Calculated properties

Within PBE, Al5Mo [P6322] is found to have a D(E) averaged from about 0.4 eV below to about 0.4 eV above EF of 0.189 states/eV per atom.

Within PBE, BiLi3O4 [Pmn21] is found to have a lowest optical phonon frequency at Γ (imaginary shown as negative) of 66.77 1/cm.

B2 AlSc was studied in PBEsol, where its average volume per atom equals 18.7 A^3/atom.

NbHfN2 [P-6m2] (uniaxial strain ε = +1% along [11-20]) was studied in PBEsol, where its c-axis length equals 5.492 Å, its ρ_calc equals 11.35 g/cm3, its ⟨dNN⟩ equals 2.207 Å, its shortest Nb–neighbor distance in the first coordination shell equals 2.195 Å, its d_max from Nb to its first coordination shell equals 2.207 Å and its ⟨ε⊥⟩ equals -0.242 %.

SnNbBa2O6 [Fm-3m] (at p = 6 GPa) was studied in SCAN, where its D(E) averaged from about 0.2 eV below to about 0.2 eV above EF equals 0.804 states/eV per atom.

Within WC, W2Zr2C3 [R3m] ((0001) in-plane biaxial strain of +1%) is found to have a D(E) averaged from about 0.2 eV below to about 0.2 eV above EF of 0.469 states/eV per atom.

Within PBEsol, MnS2 [Pnnm] (uniaxial strain ε = -0.75% along [100]) is found to have a d_max from S to its first coordination shell of 2.314 Å and a ⟨ε⊥⟩ of 0.204 %.

Within PBEsol, NbTaTiC3 [Pm] (under +1.5% shear between [001] and [100]) is found to have a D(E) averaged from about 0.4 eV below to about 0.4 eV above EF of 0.320 states/eV per atom, a strain energy per atom of 1.896 meV/atom and a shear stress σs of 3.822 GPa.

Within PBE, rock-salt YSe is found to have an average volume per atom of 24.0 A^3/atom. In the lab, it shows a volume of 23.76 Å³/atom (diffraction).

Hg2CdTe3 [Imm2] ((010) plane strained biaxially by -3%, remaining dimensions unchanged) was studied in Stillinger-Weber (force field), where its strain energy per atom equals 19.21 meV/atom and its average in-plane stress (tensile positive) equals -3.196 GPa.

Within LDA, RuSrO3 [I4/mcm] (uniaxial strain ε = -1.2% along [110]) is found to have a D(E) averaged from about 0.2 eV below to about 0.2 eV above EF of 0.771 states/eV per atom, a spin polarisation in the vicinity of the Fermi level of -10.03 %, a maximum local spin moment of 0.662 μB, a strain energy per atom of 0.918 meV/atom and an applied uniaxial stress (σ > 0 for tension) of -2.557 GPa. Measurements on unstrained RuSrO3 (Pnma) find an ordered moment of 1.4 μB (for Ru, neutron powder diffraction).

Al2Ga3InN6 [P-4m2] ((001) in-plane biaxial strain of +3%) was studied in PBE (remark: without LO-TO splitting), where its top zone-centre optical mode equals 706 1/cm.